When hexagonal barium platinum antimonide BaPtSb (P-6m2) is calculated with DFT (r2SCAN), the density ρ is 8.426 g/cm³, the ⟨dNN⟩ is 2.966 angstrom, the length of lattice vector a is 4.575 angstrom, the length of lattice vector c is 4.938 angstrom and the average nearest-neighbor distance at the 3-coordinate Sb site is 2.641 angstrom. When it is measured, a = 4.535, c = 4.884 Å.
When orthorhombic ordered In₀.₂Ga₀.₄Al₀.₄Sb (Imm2) is calculated with DFT (r2SCAN), the density ρ is 5.024 g/cm³, the ⟨dNN⟩ is 2.678 angstrom, the length of lattice vector a is 4.411 angstrom, the unit-cell parameter b is 22.07 angstrom, the length of lattice vector c is 6.226 angstrom and the average nearest-neighbor distance at the 4-coordinate Sb site is 2.702 angstrom.
When tetragonal intermetallic VPd₂Au (P4/mmm) is calculated with DFT (r2SCAN), the density ρ is 12.66 g/cm³, the ⟨dNN⟩ is 2.678 angstrom, the length of lattice vector a is 2.764 angstrom, the length of lattice vector c is 7.907 angstrom and the average nearest-neighbor distance at the 12-coordinate Au site is 2.866 angstrom.
When cubic intermetallic Ta₂MoIr (Fm-3m) is calculated with DFT (r2SCAN), the density ρ is 16.60 g/cm³, the ⟨dNN⟩ is 2.764 angstrom, the length of lattice vector a is 6.384 angstrom and the average nearest-neighbor distance at the 8-coordinate Mo site is 2.764 angstrom.
When orthorhombic InGa₂NAs₂ (Imm2) is calculated with DFT (r2SCAN), the density ρ is 5.807 g/cm³, the ⟨dNN⟩ is 2.160 angstrom and the mean As–neighbor distance (4 nearest neighbors) is 2.489 angstrom.
We ran DFT (r2SCAN) on Ca2Rh2Hg (Immm) and found that its density ρ is 7.528 g/cm³, its ⟨dNN⟩ is 2.737 angstrom, its length of lattice vector a is 4.448 angstrom, its unit-cell parameter b is 5.688 angstrom, its length of lattice vector c is 8.484 angstrom and its average nearest-neighbor distance at the 4-coordinate Hg site is 2.731 angstrom.
When NaLiCl2 (Amm2) is calculated with DFT (r2SCAN), the density ρ is 1.765 g/cm³, the ⟨dNN⟩ is 2.602 angstrom, the mean Li–neighbor distance (5 nearest neighbors) is 2.640 angstrom and the mean Na–neighbor distance (5 nearest neighbors) is 2.640 angstrom.
We ran DFT (PBEsol) on monoclinic intermetallic MnCoNi₃ (Cm) and found that its density ρ is 8.966 g/cm³, its ⟨dNN⟩ is 2.438 angstrom, its length of lattice vector a is 7.799 angstrom, its unit-cell parameter b is 3.510 angstrom, its length of lattice vector c is 5.517 angstrom and its angle β between the conventional lattice vectors a and c is 134.7 degrees.
We ran DFT (r2SCAN) on trigonal zinc vanadium fluoride ZnVF₆ (P312) and found that its density ρ is 4.136 g/cm³, its ⟨dNN⟩ is 1.871 angstrom, its length of lattice vector a is 4.834 angstrom, its length of lattice vector c is 4.569 angstrom and its average nearest-neighbor distance at the 6-coordinate V site is 1.849 angstrom.
When tetragonal lanthanum copper oxide La₂CuO₂ (I4/mmm) is calculated with DFT (r2SCAN), the density ρ is 5.832 g/cm³, the ⟨dNN⟩ is 2.600 angstrom, the length of lattice vector a is 4.086 angstrom, the length of lattice vector c is 12.73 angstrom and the average nearest-neighbor distance at the 22-coordinate Cu site is 3.790 angstrom.
When zinc-blende magnesium selenide (biaxial ε∥ = -0.8%, (001) plane) is calculated with DFT (r2SCAN), the density ρ is 3.293 g/cm³, the ⟨dNN⟩ is 2.567 angstrom, the minimum first-shell distance around Se is 2.567 angstrom, the longest Se bond length in the first coordination shell is 2.567 angstrom and the strain component in the direction normal to (001) is 1.074 %. When unstrained MgSe (phase not stated) is measured, the density is 4.268 g/cm³.
When tetragonal Mg₄As₂O (I4/mmm) is calculated with hybrid DFT (HSE06), the density ρ is 3.792 g/cm³, the ⟨dNN⟩ is 2.292 angstrom, the length of lattice vector a is 4.092 angstrom, the length of lattice vector c is 13.76 angstrom and the average nearest-neighbor distance at the 9-coordinate As site is 2.840 angstrom.